Simulation summary

Crystal; Symmetry; System; Functional; Remark; Result; lab value
W2TaMoP4; P-6m2; -; PW91; -; density of states N(E) averaged over approximately E_F ± 0.4 eV 0.404 states/eV per atom; -
CsMn2P2; I4/mmm; no spin; r2SCAN; doubtful: it includes the strain energy of another functional's geometry; energy difference ΔE with respect to the ferromagnetically initialised state 592.2 meV per Mn atom; -
HgGeO3; R32, No. 155; -; WC; doubtful; density of states N(E) averaged over approximately E_F ± 0.2 eV 0.039 states/eV per atom; -
Zn4SSeTe2; Pm, No. 6; -; PBE+D3(BJ); -; average volume per atom 24.8 Å3/atom; -
ZnPbSi; P6_3/mmc, No. 194; -; PBE; -; average volume per atom 22.2 Å3/atom; -
Ti2Ta2Ru5Al; Amm2, No. 38; +2% uniaxial deformation along [001]; PBEsol; -; average volume per atom 14.6 Å3/atom; -
LiAgTaNbO6; R3, No. 146; +1% uniaxial deformation along [1-100]; HSE06@PBE; -; calculated VBM–CBM gap 4.03 eV; -
ZrSn2Te6; -; sheet; WC; -; density of states N(E) averaged over approximately E_F ± 0.2 eV 0.328 states/eV per atom; -
LiH; Fm-3m; -; AM05; -; average volume per atom 8.1 Å3/atom; volume = 8.45 Å³/atom (diffraction)
LiMnF3; R-3, No. 148; -; r2SCAN; not the ground state; net magnetization 1.00 Bohr magnetons per atom; -
TiSiC2; Cm, No. 8; 3 GPa; PBE; doubtful; average electron effective mass 1.63 m_e; -
FeCo7; P4/mmm, No. 123; [110], [001] shear strain component = +2.25%; PBE; -; net magnetization 1.75 Bohr magnetons per atom; -
Zr2Nb3C2N3; Cm, No. 8; uniaxial [100] strain of +4.5%, laterally clamped; r2SCAN; -; electronic DOS g(E_F) 0.339 states/eV per atom; -
CaFe6Bi2; P3m1, No. 156; -; PBE; -; maximum local spin moment 2.720 Bohr magnetons; -
RhNiCu; I4mm, No. 107; -; PBE; -; net magnetization 0.45 Bohr magnetons per atom; -
Ba3ZrTi2O9; Amm2, No. 38; -; PBE; doubtful; hole eff. mass (directional harmonic avg.) 1.365 m_e; -
WMoC2; Pmm2, No. 25; uniaxial [010] strain of +1.6%, laterally clamped; r2SCAN; -; "average nearest-neighbor distance 2.203 Å; shortest W–X distance (X in the first shell) 2.194 Å; longest W bond length in the first coordination shell 2.211 Å"; -
HgZn4S5; R3m; -; PBEsol; -; "elastic modulus C13 47.99 GPa; elastic modulus C33 137.3 GPa; elastic modulus C44 25.93 GPa; ν_H 0.326; polycrystalline longitudinal sound velocity 4.703 km/s; transverse sound velocity v_t of the polycrystalline aggregate 2.391 km/s"; -
TaNbC2; P3m1, No. 156; -; MACE-MPA-0 (machine-learned potential); -; average volume per atom 13.1 Å3/atom; -
Ge3Si3N8; R3, No. 146; -; LAK; -; calculated VBM–CBM gap 4.02 eV; -
CaCN2; R-3m; +1% biaxial strain in the (0001) plane, other dimensions held; PBEsol; -; average electron effective mass 0.61 m_e; -
RbNaBi2F8; P2/m, No. 10; -; HSE06+D3(BJ)-ATM; -; calculated VBM–CBM gap 5.99 eV; -
AuAgIn3; C2, No. 5; -; PBEsol; -; "theoretical density 9.564 g/cm³; average nearest-neighbor distance 2.758 Å; lattice parameter along the a axis 6.034 Å; b-axis lattice constant 12.85 Å; unit-cell parameter c 5.991 Å; β (conventional cell) 103.9 °"; -
In2AlBZrO6; R3m; -; r2SCAN; -; average electron effective mass 0.93 m_e; -